Computed values

crystal & space group & system & measured & functional & remark & result \\
\hline
Ag1 In1 Ti2 & P4mm & - & - & DFT-LDA & - & formation energy per atom -0.1 eV/atom \\
hexagonal lithium zinc antimonide & - & under 6 GPa & - & r2SCAN meta-GGA & - & harmonic average of the effective mass of holes over crystal directions 0.182 m_e \\
CuAu-ordered GaAlN2 & - & ε_biax = +2% in the (001) plane & - & RPBE & - & strain energy 6.941 meV/atom; average in-plane normal stress (+ tensile, − compressive) 4.702 GPa \\
T′-La2PdO4 & I4/mmm & at 4 GPa & - & r2SCAN meta-GGA & - & computed E_gap 0.0 eV \\
Co3 Ge1 Si2 Sn1 V3 & Pm & - & - & PET-OMat-S (machine-learned potential) & without LO-TO splitting & maximum zone-center phonon frequency (no LO-TO splitting) 441 cm-1 \\
LuOs2Si2 & I4/mmm & - & - & DFT (PBE) & - & density of states within about 0.2 eV of the Fermi energy 0.604 states/eV per atom; polarization-averaged intraband plasma energy 4.692 eV; intraband plasma energy for polarisation parallel to the basal plane 4.417 eV; Drude plasma energy ħω_p along the c axis 5.199 eV; ρ_0λ averaged over transport directions 11.70 10⁻¹⁶ Ω m²; basal-plane ρλ 13.19 10⁻¹⁶ Ω m² \\
Ge2 K1 O3 Rb1 & R-3m & - & - & MACE-MPA-0 (machine-learned potential) & - & bulk modulus B 30 GPa \\
N7 Ti1 Zr6 & R-3m & biaxially strained by +1.5% in the (0001) plane, cell otherwise fixed & - & DFT-LDA & doubtful & strain energy 9.686 meV/atom \\
Ir2 Li1 Na1 O4 & P2/m & - & - & DFT (PBE) & - & atomic volume 11 Å³ per atom \\
2H-zinc selenide & - & - & ZnSe (F-43m): shear modulus 29.1 GPa, Young's modulus 70 GPa (CVD material) & DFT-LDA & - & G_VRH 28.04 GPa; Young's modulus E in the Hill approximation 74.01 GPa; elastic tensor component C11 107.7 GPa; elastic tensor component C12 53.92 GPa; elastic tensor component C13 41.30 GPa \\
trigonal Te & P3121 & -1.5% biaxial strain in the (10-10) plane & - & r²SCAN+D4 & - & strain energy 2.330 meV/atom; average in-plane normal stress (+ tensile, − compressive) -0.697 GPa \\
hexagonal La2O3 & P-3m1 & +0.75% biaxial strain in the (10-10) plane & - & r²SCAN+D4 & doubtful & harmonic average of the effective mass of holes over crystal directions 1.618 m_e \\
O9 Pb3 Ti2 Zr1 & Pmm2 & biaxially strained by +3% in the (010) plane, cell otherwise fixed & - & vdW-DF-C09 & doubtful & m_e* 0.96 m_e \\
Br1 Cl3 Na4 & Pm-3m & ε_biax = +4.5% in the (001) plane & - & PET-MAD-S 1.6 (machine-learned potential) & - & atomic volume 25 Å³ per atom \\
KSc2AgO4 & C2/m & +3% uniaxial strain along [100], other dimensions held & - & DFT (PBEsol) & - & computed minimum direct band gap 2.606 eV \\
K1 Nb1 O6 Sr1 Zr1 & F-43m & - & - & LAK & - & formation energy per atom -3.3 eV/atom \\
Ba1 O6 Sr1 Zr2 & Amm2 & - & - & DFT-LDA & - & atomic volume 14 Å³ per atom \\
GeSi3 & Fmm2 & - & - & optB88-vdW & - & atomic volume 23 Å³ per atom \\
Pb2SbNbO6 & P4/mmm & - & - & WC & - & formation energy per atom -1.7 eV/atom \\
cinnabar HgTe & P3121 & - & HgTe (zincblende, F-43m): band gap 0.0 eV (298 K, zero-gap, direct) & revPBE & - & computed minimum direct band gap 0.496 eV \\
Al1 Ga1 Na2 O4 & Pc & - & - & DFT (PBEsol) & - & ⟨d_NN⟩ (Na site, 4-fold coordination) 2.322 angstrom \\
GaAl2P3 & I-4m2 & - & - & HSE06@PBE & - & computed E_gap 2.3 eV \\
Ge1 O8 Ta3 & I-42m & - & - & MACE-MPA-0 (machine-learned potential) & - & min. optical phonon freq. at Γ (imag. as negative) -168.1 cm-1 \\
Sc6FeTe2 & P-62m & - & - & DFT (PBEsol) & - & formation energy per atom -0.7 eV/atom \\